First-principles data

HSE06 hybrid DFT run on Bi2FeNb6 in No. 189, -1.5% (11-20) biaxial strain finished: calculated bandgap = 0.00 eV
HISS run on GaPd2 in No. 12 finished: calculated bandgap = 0.00 eV
HSE06 hybrid DFT run on MgHg2Be2Te5 in R3m, at 3 GPa finished: calculated bandgap = 1.50 eV
DD-RSH-CAM run on Bi3O4Cl in P4/mmm finished: calculated bandgap = 2.44 eV [observed: Bi3O4Cl (phase not stated): optical gap = 2.79 eV (powder)]
GLLB-SC run on InGaAl8As4P6 in Pm finished: calculated bandgap = 2.43 eV
HSE06 hybrid DFT run on HfSc5N5 in No. 12 finished: calculated bandgap = 0.00 eV
r2SCAN0 run on Ba2LaSbO6 in Fm-3m, on the lattice of Ba2TbSbO6 finished: calculated bandgap = 7.12 eV
AM05 run on ordered InP0.4Sb0.6 in No. 44 finished: calculated bandgap = 0.00 eV
r2SCAN0 run on SnK2MgS4 in No. 111, with the lattice vectors of MgAg2SnS4 finished: calculated bandgap = 3.80 eV
DFT (PBEsol) run on TiSrO3 in No. 38 finished: calculated bandgap = 1.92 eV [observed: TiSrO3 (Pm-3m): band gap = 3.2 eV (bulk)]
vdW-DF run on ordered Sc2Se1.5Te1.5 in No. 166, -1.5% (0001) biaxial strain finished: calculated bandgap = 0.30 eV
DFT (PBEsol) run on CdNaSi in No. 129 finished: calculated bandgap = 0.00 eV
r2SCAN meta-GGA run on SnMgC2N4 in No. 166 finished: calculated bandgap = 2.15 eV
HSE06 hybrid DFT run on PdFeTi2Sb2 in No. 122 finished: calculated bandgap = 1.14 eV
SOGGA11 run on CoMoWTi in No. 44 finished: calculated bandgap = 0.00 eV
HSE06 hybrid DFT run on MnS2 in No. 186, -2.4% (0001) biaxial strain finished: calculated bandgap = 0.00 eV [observed: unstrained MnS2 (Pa-3): band gap = 2.0 eV (approximate value quoted from Zhou et al.)]
DD-r2SCANH+SOC run on C5H3BrN2O2 in No. 1, pressure: 4 GPa finished: calculated bandgap = 4.02 eV
AM05 run on Al5GaAs4Sb2 in No. 156 finished: calculated bandgap = 0.00 eV
HSE06+D3(BJ) run on C4H9NO2Se in No. 2 finished: calculated bandgap = 5.09 eV
BLYP run on Ti3RuZn2 in P4/mmm finished: calculated bandgap = 0.00 eV
DFT-LDA run on NpB12 in No. 225 finished: calculated bandgap = 0.00 eV
BEEF-vdW run on Ni3Sb2 in No. 72 finished: calculated bandgap = 0.00 eV
r2SCAN meta-GGA run on FeCeSrBaO6 in No. 216 finished: calculated bandgap = 0.00 eV
r2SCAN meta-GGA run on HgMgCa2P4 in No. 119 finished: calculated bandgap = 0.00 eV